Computed values

PBEsol predicts that TiGeO4 in No. 65 (remark: doubtful) has an average ε_∞ of 5.978.

PBEsol gives TiWAl in No. 187 a wavenumber of the lowest-lying optical phonon at the Brillouin zone centre (negative if imaginary) of -99.55 cm^-1.

PBEsol gives Ge2SiN4 in No. 9 (remark: doubtful) a reciprocal of the direction-averaged inverse hole effective mass of 1.299 m_0.

PBEsol+U gives Mg4MnO5 in No. 166 (-1.6% axial strain in the [0001] direction) a net spin moment of 0.50 μB per atom.

LDA predicts that wurtzite CdSe in No. 186 has an atomic volume of 27.0 Å3/atom. Experiment gives CdSe (P63mc) a volume of 28.05 Å³/atom (diffraction).

PBEsol gives ordered Ge0.5Si0.5O2 in No. 109 (under biaxial strain of +0.5% in the (001) plane) an ε_⊥ (normal to the (001) plane) of -0.275 %.

HSE06@PBE gives ordered Sn0.25Ge0.75O2 in No. 12 (ε = +1% along [001], all other strain components zero) a computed E_gap of 3.29 eV.

PBE gives Sr2TiRuO6 in No. 123 (under biaxial strain of +1.5% in the (001) plane) a DOS within ~0.2 eV of E_F of 0.358 states/eV per atom, an energy difference ΔE with respect to the unstrained lattice of 5.614 meV/atom and a ⟨σ_∥⟩ (tension positive) of 4.924 GPa.